PbZn3Se4 [P-43m] | DFT (PBEsol) | elastic constant C11 65.40 GPa | elastic constant C12 46.23 GPa | elastic constant C44 -0.14 GPa | shear modulus (Hill average) 2.42 GPa | Young's modulus (Hill average) 7.14 GPa | Poisson's ratio (Hill average) 0.477
MgMoPt₆ [P4/mmm] | optB86b-vdW | formation energy -0.5 eV per atom
Ta₄SiC₂As [P6̄m2] | DFT (r2SCAN) | density 12.64 g/cm³ | mean distance to the nearest neighbour 2.323 Å | lattice constant a 3.289 Å | lattice constant c 11.93 Å | mean distance from the Ta site to its 3 nearest neighbours 2.218 Å
MgZn3O4 [Cmmm], -2.4% uniaxial strain along [100] | DFT (PBEsol) | energy relative to the unstrained cell 3.940 meV/atom | uniaxial stress, positive in tension -5.401 GPa
Sc₆YN₇ [I4/mmm] | PET-OMAD-S (machine-learned potential) | shear modulus (Hill average) 154.8 GPa | Young's modulus (Hill average) 367.0 GPa | elastic constant C11 403.3 GPa | elastic constant C12 89.39 GPa | elastic constant C13 88.16 GPa | elastic constant C33 409.4 GPa
Sc₂RuFe [P4/mmm] | DFT (r2SCAN) (remark: doubtful) | volume 17 Å³ per atom
LaRhAl5 [P4/mmm] | SCAN+rVV10 | calculated band gap 0.0 eV
bct Si [I4/mmm], uniaxially strained by +1.5% along [001] | CHGNet 0.3.0 (machine-learned potential) | volume 22 Å³ per atom [experiment: unstrained Si (Fd-3m): volume = 20.02 Å³/atom (diffraction)]
SrLaAgSSe₂ [Cmcm] | hybrid DFT (HSE06) (remark: without LO-TO splitting) | highest zone-center phonon frequency 241 cm⁻¹
NaZnAsO4 [I-4], +2% uniaxial strain along [100], other dimensions held | DFT (PBEsol) | lowest optical phonon at the zone centre (negative if imaginary) 103.6 cm⁻¹ | mean electronic relative permittivity 2.936 | long-wavelength refractive index (mean over directions) 1.713
Rb₂TaNbO₆ [Amm2] | SOGGA (remark: doubtful) | hole mass (harmonic mean over directions) 1.452 m_e
InGa₂AlN₂As₂ [Pm], in the InGa₂AlN₂P₂ lattice | DFT (PBEsol) | lowest optical phonon at the zone centre (negative if imaginary) 39.64 cm⁻¹